DFT results

crystal & space group & case & measured & theory & remark & result \\
\hline
NaCl-type NaBr & - & under 6 GPa pressure & NaBr (Fm-3m) at ambient pressure: band gap = 7.1 eV & PBE & - & calculated lowest direct band-gap energy E$_{dir}$ 4.690 eV \\
1T-TiSSe & P3m1 & - & - & r²SCAN+rVV10 & - & near-Fermi-level density of states (DOS, window half-width ≈ 0.2 eV) 0.156 states/eV per atom; mean Fermi speed 3.383 10⁵ m/s \\
In$_{6}$Ga$_{6}$TeS$_{2}$Se$_{9}$ & P31m, #157 & - & - & HSE06@PBE & - & calculated lowest direct band-gap energy E$_{dir}$ 1.245 eV \\
CeCoO3 & R-3c & - & - & PET-OMat-S (machine-learned potential) & - & C$_{11}$ 93.89 GPa; C$_{12}$ 152.1 GPa; C$_{13}$ 21.05 GPa; C$_{33}$ 107.2 GPa; C$_{44}$ 27.58 GPa \\
potassium gold sulfide (KAu$_{3}$S$_{2}$) & C2/m, #12 & - & - & PBE & - & electron band mass 0.37 mₑ \\
Pt$_{2}$SSe$_{3}$ & Pm, #6 & - & - & PBE & doubtful & near-Fermi-level density of states (DOS, window half-width ≈ 0.4 eV) 0.225 states/eV per atom \\
SbO$_{2}$ & Fm$\bar{3}$m, #225 & cell parameters taken from BiO$_{2}$ & - & PET-MAD-S 1.6 (machine-learned potential) & - & Voigt–Reuss–Hill shear modulus 59.26 GPa; VRH Young's modulus 146.6 GPa; C$_{11}$ 265.1 GPa; C$_{12}$ 6.81 GPa; C$_{44}$ 33.04 GPa; Poisson's ratio (Voigt–Reuss–Hill average) 0.237 \\
MgGeV2O8 & Amm2 & - & - & PET-OMat-S (machine-learned potential) & - & mean atomic volume 11.9 Å^3/atom \\